Calculated properties

As₂MnO₆ (P3̄1m) was studied in r2SCAN, where its maximum on-site magnetic moment equals 4.30 μ_B, its magnetisation μ0M equals 0.00 T and its ferromagnetic stabilization energy relative to the lowest competing magnetic order equals -6 meV per magnetic atom. BeMnTi (Cmcm) was studied in r2SCAN+rVV10, where its maximum on-site magnetic moment equals 2.64 μ_B, its magnetisation μ0M equals 0.00 T, its magnitude of the spin polarization at the Fermi level equals 0.0 % and its ferromagnetic stabilization energy relative to the lowest competing magnetic order equals -18 meV per magnetic atom. Within r2SCAN+U, K2LiCrF6 (P4/mmm) is found to have a maximum on-site magnetic moment of 2.36 μ_B, a magnetisation μ0M of 0.00 T and a ferromagnetic stabilization energy relative to the lowest competing magnetic order of -27 meV per magnetic atom. Within r2SCAN, Br₄Cs₂Cu (Pnma) is found to have a maximum on-site magnetic moment of 0.51 μ_B, a magnetisation μ0M of 0.00 T and a ferromagnetic stabilization energy relative to the lowest competing magnetic order of -2 meV per magnetic atom. Ag₇F₁₅Zr (R3m) was studied in r2SCAN (remark: the magnetic order is undecided), where its maximum on-site magnetic moment equals 0.50 μ_B, its magnetisation μ0M equals 0.14 T, its magnitude of the spin polarization at the Fermi level equals 100 % and its ferromagnetic stabilization energy relative to the lowest competing magnetic order equals 0.0 meV per magnetic atom. Mn₃NaTe₄ (R3̄m) was studied in r2SCAN (remark: the magnetic order is undecided), where its maximum on-site magnetic moment equals 4.34 μ_B, its magnetisation μ0M equals 0.00 T, its magnitude of the spin polarization at the Fermi level equals 0.0 % and its ferromagnetic stabilization energy relative to the lowest competing magnetic order equals -18.2 meV per magnetic atom. Within r2SCAN+U, O₆Pb₂TiV (I4mm) is found to have a maximum on-site magnetic moment of 0.71 μ_B, a magnetisation μ0M of 0.00 T and a ferromagnetic stabilization energy relative to the lowest competing magnetic order of -6 meV per magnetic atom. Li3MoBr6 (R32) was studied in r2SCAN+D4, where its maximum on-site magnetic moment equals 1.87 μ_B, its magnetisation μ0M equals 0.00 T and its ferromagnetic stabilization energy relative to the lowest competing magnetic order equals -504.8 meV per magnetic atom. SrFeScO4 (P-1) was studied in r2SCAN+U+rVV10, where its maximum on-site magnetic moment equals 3.92 μ_B, its magnetisation μ0M equals 0.00 T and its ferromagnetic stabilization energy relative to the lowest competing magnetic order equals -2 meV per magnetic atom. B₂FeO₆Sn (R3̄) was studied in r2SCAN+U, where its maximum on-site magnetic moment equals 3.52 μ_B, its magnetisation μ0M equals 0.00 T and its ferromagnetic stabilization energy relative to the lowest competing magnetic order equals 0.0 meV per magnetic atom. MgMnN₄Si₂ (Pc) was studied in PBE, where its maximum on-site magnetic moment equals 3.64 μ_B, its magnetisation μ0M equals 0.00 T and its ferromagnetic stabilization energy relative to the lowest competing magnetic order equals -274 meV per magnetic atom. Ba3UAs4 (I-43m) was studied in PBE, where its maximum on-site magnetic moment equals 1.35 μ_B, its magnetisation μ0M equals 0.00 T, its magnitude of the spin polarization at the Fermi level equals 0.0 % and its ferromagnetic stabilization energy relative to the lowest competing magnetic order equals -12 meV per magnetic atom. Within r2SCAN, MoPd₆Ti (P6₃/mmc) (remark: the magnetic order is undecided) is found to have a maximum on-site magnetic moment of 0.76 μ_B, a magnetisation μ0M of 0.00 T, a magnitude of the spin polarization at the Fermi level of 0.0 % and a ferromagnetic stabilization energy relative to the lowest competing magnetic order of -2.7 meV per magnetic atom. Within r2SCAN, Ba₂Na₃Se₈V₂ (P4̄) is found to have a maximum on-site magnetic moment of 0.93 μ_B, a magnetisation μ0M of 0.00 T and a ferromagnetic stabilization energy relative to the lowest competing magnetic order of -1 meV per magnetic atom. K2NbBr4F2 (C2/m) was studied in r2SCAN+rVV10, where its maximum on-site magnetic moment equals 0.41 μ_B, its magnetisation μ0M equals 0.00 T and its ferromagnetic stabilization energy relative to the lowest competing magnetic order equals -6 meV per magnetic atom. Within r2SCAN, B₆Co₂₀Mn₃ (Fm3̄m) is found to have a maximum on-site magnetic moment of 3.47 μ_B, a magnetisation μ0M of 1.54 T, a magnitude of the spin polarization at the Fermi level of 36 % and a ferromagnetic stabilization energy relative to the lowest competing magnetic order of 26 meV per magnetic atom. Experiment gives B6Co20Mn3 (alloy, Fm-3m) a saturation moment per atom of 0.6931 μB (6 K, SQUID magnetometry). Co₂NaO₄ (C2/m) was studied in r2SCAN+U, where its maximum on-site magnetic moment equals 1.04 μ_B and its magnetisation μ0M equals 0.00 T. Experiment gives Na0.5CoO2 (alloy, Pmmn) an ordered moment of 0.34 μB (for Co, Co1 site (larger moment), low temperature, neutron diffraction). Within r2SCAN, GdBi2 (P4/nmm) is found to have a maximum on-site magnetic moment of 7.15 μ_B, a magnetisation μ0M of 0.00 T, a magnitude of the spin polarization at the Fermi level of 0.0 % and a ferromagnetic stabilization energy relative to the lowest competing magnetic order of -31.1 meV per magnetic atom. Mn₃O₈Pb₂ (C2/m) was studied in r2SCAN+U, where its maximum on-site magnetic moment equals 2.64 μ_B, its magnetisation μ0M equals 0.60 T and its ferromagnetic stabilization energy relative to the lowest competing magnetic order equals 1 meV per magnetic atom. AlCrO₃ (R32) was studied in r2SCAN+rVV10, where its maximum on-site magnetic moment equals 2.34 μ_B, its magnetisation μ0M equals 0.00 T and its ferromagnetic stabilization energy relative to the lowest competing magnetic order equals -50 meV per magnetic atom. B₂Cr₂O₅ (P1̄) was studied in r2SCAN+U+rVV10, where its maximum on-site magnetic moment equals 3.07 μ_B, its magnetisation μ0M equals 0.00 T and its ferromagnetic stabilization energy relative to the lowest competing magnetic order equals -37 meV per magnetic atom. Fe₆GaPt (P4/mmm) was studied in r2SCAN, where its maximum on-site magnetic moment equals 3.14 μ_B, its magnetisation μ0M equals 1.95 T, its magnitude of the spin polarization at the Fermi level equals 50 % and its ferromagnetic stabilization energy relative to the lowest competing magnetic order equals 71 meV per magnetic atom. RbPdCrF6 (Imma) was studied in r2SCAN+U, where its maximum on-site magnetic moment equals 2.37 μ_B, its magnetisation μ0M equals 0.08 T and its ferromagnetic stabilization energy relative to the lowest competing magnetic order equals -33 meV per magnetic atom. Within PBE, Gd₂InPd₄Sn (P4/mmm) is found to have a maximum on-site magnetic moment of 6.97 μ_B, a magnetisation μ0M of 0.00 T, a magnitude of the spin polarization at the Fermi level of 1 % and a ferromagnetic stabilization energy relative to the lowest competing magnetic order of -3 meV per magnetic atom.